r²SCAN+rVV10 gives Na2MoO2F4·H2O (P2_12_12_1, no. 19) a formation energy of -2.33 eV/atom. r²SCAN+U gives Ca2MnAsO6 (P21/m) an elastic constant (C46) of 7.8 GPa. r²SCAN predicts that CuHoS2 (Pnma, no. 62) has an elastic constant (C11) of 116 GPa, an elastic constant (C12) of 48.3 GPa, an elastic constant (C13) of 63.8 GPa, an elastic constant (C22) of 140 GPa, an elastic constant (C23) of 50.6 GPa and an elastic constant (C33) of 140 GPa. r²SCAN predicts that IrCoFe (I4mm, no. 107) has a formation energy of -0.11 eV/atom. r²SCAN predicts that Zn10AgPt6 (P-31m, no. 162) has an interband ε2 (3 eV) of 8.5 and an interband ε2 (5 eV) of 6.4. r²SCAN gives Ag2TeO4 (Pbam, no. 55) a permittivity at 633 nm (ε1) of 5.0 and a permittivity at 633 nm (ε2) of 2.0. r²SCAN+rVV10 shifted to the HSE06 gap gives C2H6N4S (P-1, no. 2) a refractive index at 589 nm (at 22° from b) of 1.68, a refractive index at 589 nm (at 15° from c) of 1.73 and a refractive index at 589 nm (at 37° from a) of 1.87. r²SCAN gives Ta5W4Mn (P4/mmm) a bulk modulus of 256 GPa. r²SCAN predicts that henmilite (Ca2Cu[B(OH)4]2(OH)4) (P-1) has a magnetic moment of 0.00 μB/atom. HSE06 gives PdTa2S6 (C2/m, no. 12) a calculated least direct gap of 0.66 eV, a calculated band gap with spin-orbit coupling of 0.31 eV and a calculated least direct gap with spin-orbit coupling of 0.67 eV. Measurements on PdTa2S6 (C2/m) find a band gap of 0.82 eV (nanostructure, 3 layers). r²SCAN+U+rVV10 gives TiCaRbBr6 (C2/c, no. 15) an electron density of states mass of 7.5 m_e, an effective density of conduction states at 300 K of 5.2e+20 per cm³, a distance to the next conduction band of its spin of 0.00 eV, a distance to the conduction bottom of the other spin of 0.67 eV, a hole mass of 11 m_e and a hole density of states mass of 4.8 m_e. r²SCAN predicts that GaNiMnCr (F-43m, no. 216) has a reflectance (450 nm) of 39 %, a reflectance (550 nm) of 43 %, a reflectance (633 nm) of 48 % and a reflectance (650 nm) of 49 %. r²SCAN predicts that BiSn5Mg6 (Immm, no. 71) has an elastic constant (C11) of 58.8 GPa, an elastic constant (C12) of 37.1 GPa, an elastic constant (C13) of 54.9 GPa, an elastic constant (C22) of 82.5 GPa, an elastic constant (C23) of 31.7 GPa and an elastic constant (C33) of 59.4 GPa. r²SCAN gives La2C2Bi (C2/c, no. 15) a formation energy of -0.63 eV/atom. r²SCAN gives Au3PtPd2 (P-1, no. 2) a mean Bader basin volume (Pd) of 14.9 Å³, a mean Bader basin volume (Pt) of 16.9 Å³ and a mean Bader basin volume (Au) of 16.9 Å³. r²SCAN gives Zn3PtY (Cmcm, no. 63) a states at Fermi level with spin-orbit coupling of 0.50 per eV per atom and a cohesive energy with spin-orbit coupling of 3.35 eV/atom. r²SCAN predicts that Al5CuPt6 (Immm, no. 71) has an absorption of a small sphere in water (400 to 700 nm) of 17 μm²/μm³ and an absorption of a small sphere in water (700 to 1350 nm) of 7.0 μm²/μm³. r²SCAN gives Al2AgNaS4 (I-42m, no. 121) a field gradient Vzz (Al) of 0.60 ×10²¹ V/m², a field gradient's asymmetry (Al) of 0.00, a quadrupole coupling size (Al) of 2.13 MHz, a highest NQR line (Al) of 0.640 MHz, a field gradient Vzz (S) of -9.44 ×10²¹ V/m² and a field gradient's asymmetry (S) of 0.42. r²SCAN gives C12H13ClO4 (P-1) a r2SCAN gap without the coupling of 3.04 eV. r²SCAN predicts that RuY8 (P-62m, no. 189) has a states at the Fermi level per eV per atom of its element (Y 4d) of 0.80 and a states at the Fermi level per eV per atom of its element (Ru 4d) of 0.35. r²SCAN+rVV10 predicts that Cu2NaSbCl6 (R-3, no. 148) has a distance to the next valence band of 0.00 eV. r²SCAN gives Ru-99 Mossbauer data on RuMg2H6 (Fm-3m, no. 225) an isomer shift against Ru metal (Ru) of -0.08 mm/s and a quadrupole coupling (Ru) of 0.00 mm/s. r²SCAN predicts that AlPd5Sc4 (P4/mmm, no. 123) has a width of hyperbolic range of 0.00 eV and a mean interband ε2 from 800 to 2500 nm of 19. r²SCAN gives AuTiHfN (Cmcm, no. 63) a permittivity at 633 nm (ε1) of 0.77 and a permittivity at 633 nm (ε2) of 20.